Simulation summary

| crystal | space group | system | method | ΔE_f [eV/atom] | expt. |
|---|---|---|---|---|---|
| PbRh2Te | #187 | - | DFT (r2SCAN) | -0.26 | - |
| DyRuSi | Pnma | - | DFT (r2SCAN) | -0.89 | - |
| orthorhombic beryllium silicon nitride | #33 | - | hybrid DFT (HSE06) | -1.31 | - |
| cadmium dichloride | #166 | - | HSE06+D3 | -1.30 | formation enthalpy -391.5 kJ/mol, or -1.353 eV/atom (298 K) |
| LaKSe2 | #166 | - | DFT (r2SCAN) | -2.11 | - |
| caesium azide | #123 | - | r2SCAN+rVV10 | -0.23 | CsN3 (I4/mcm): formation enthalpy -19.66 kJ/mol (298.15 K, National Bureau of Standards evaluation of thermochemical measurements) |
| TiCu4S4 | #121 | - | r2SCAN+rVV10 | -0.72 | - |
| TcCuO4 | #215 | - | DFT (r2SCAN) | -1.25 | - |
| CoBaN | #123 | - | r2SCAN+rVV10 | -0.56 | - |
| GaRh6LaGe3 | #187 | - | DFT (r2SCAN) | -0.76 | - |
| GaInTl2F6 | #225 | - | r2SCAN+rVV10 | -2.32 | - |
| Ir3Ba2Li | #166 | - | DFT (PBE) | -0.12 | - |
| Sc2CaS4 | #227 | - | DFT (r2SCAN) | -2.20 | - |
| NiSi3As | #156 | - | DFT (r2SCAN) | -0.23 | - |
| Mo4BaAs3 | #123 | - | DFT (r2SCAN) | -0.21 | - |
| Sc2O2Se | #164 | - | r2SCAN+rVV10 | -3.27 | - |
| chromium thiobromide | #59 | - | r2SCAN+rVV10 | -1.07 | - |
| Ga2Zn2S5 | #5 | - | r2SCAN+rVV10 | -0.89 | - |
| PtMgP | #62 | - | DFT (PBEsol) | -0.67 | - |
| NiY3 | #63 | without spin polarization | DFT (r2SCAN) | -0.16 | - |
| Zr3Sc | #139 | - | DFT (PBE) | 0.03 | - |
| Ir2W | #63 | - | DFT (LDA) | -0.36 | - |
| disodium sulfite | #147 | - | DFT (r2SCAN) | -1.81 | formation enthalpy -263.1 kcal/mol (298 K) |
| RbBa3N3Te3 | #10 | - | DFT (r2SCAN) | -1.33 | - |